trigonal In4Bi in P-3m1, uniaxial strain ε = -0.8% along [1-100]; PBEsol (remark: without LO-TO splitting); highest Γ-point phonon frequency: 117 cm⁻¹
tetragonal Cs2SeCl4Br2 in I4/mmm, under biaxial strain of +3% in the (001) plane; PBEsol (remark: without LO-TO splitting); highest Γ-point phonon frequency: 260 cm⁻¹
cubic Cs2VMnF6 in Fm-3m, using the Rb2VMnF6 cell parameters; SevenNet-0 (machine-learned potential) (remark: without LO-TO splitting); highest Γ-point phonon frequency: 406 cm⁻¹
hexagonal close-packed Ti, +1% [11-20] uniaxial strain, lateral dimensions fixed; MEAM (force field) (remark: without LO-TO splitting); highest Γ-point phonon frequency: 253 cm⁻¹
cubic MgCo2In in Fm-3m; LDA (remark: without LO-TO splitting); highest Γ-point phonon frequency: 314 cm⁻¹
rhombohedral TeSO6 in R-3; PBEsol (remark: without LO-TO splitting); highest Γ-point phonon frequency: 773 cm⁻¹
orthorhombic Sr2Ag in Pnnm, 1 GPa; PBEsol (remark: without LO-TO splitting); highest Γ-point phonon frequency: 138 cm⁻¹
tetragonal MnFeSe2 in P-4m2; LDA (remark: without LO-TO splitting); highest Γ-point phonon frequency: 359 cm⁻¹
rhombohedral RbClF2 in R-3m; SevenNet-l3i5 (machine-learned potential) (remark: doubtful: it relaxed to a cell whose proportions differ from the given one's by over 8%; without LO-TO splitting); highest Γ-point phonon frequency: 452 cm⁻¹
rhombohedral MgSiO3 in R3c; PBEsol (remark: without LO-TO splitting); highest Γ-point phonon frequency: 832 cm⁻¹ [measured: MgSiO3 (R-3): highest zone-centre phonon 802 cm⁻¹ (powder, 293 K, Raman spectroscopy)]
rhombohedral Zr2Hf3Ir in R-3m; PBEsol (remark: without LO-TO splitting); highest Γ-point phonon frequency: 218 cm⁻¹
tetragonal AcZn2PN4 in I-42m, under biaxial strain of +2.25% in the (100) plane; PBEsol (remark: without LO-TO splitting); highest Γ-point phonon frequency: 827 cm⁻¹
orthorhombic Ca2PtO4 in Imma; r2SCAN (remark: without LO-TO splitting); highest Γ-point phonon frequency: 632 cm⁻¹
ZB InP, under +5.4% shear between [001] and [110]; LDA (remark: without LO-TO splitting); highest Γ-point phonon frequency: 307 cm⁻¹ [measured: unstrained InP (zincblende, F-43m): highest zone-centre phonon 308.2 cm⁻¹ (4.2 K, quoted from earlier work)]
InAl3Sb4 in I4/mmm; PBEsol (remark: without LO-TO splitting); highest Γ-point phonon frequency: 248 cm⁻¹
triclinic Hg2InAlI4 in P1, under biaxial strain of +2.25% in the (001) plane; PBEsol (remark: without LO-TO splitting); highest Γ-point phonon frequency: 330 cm⁻¹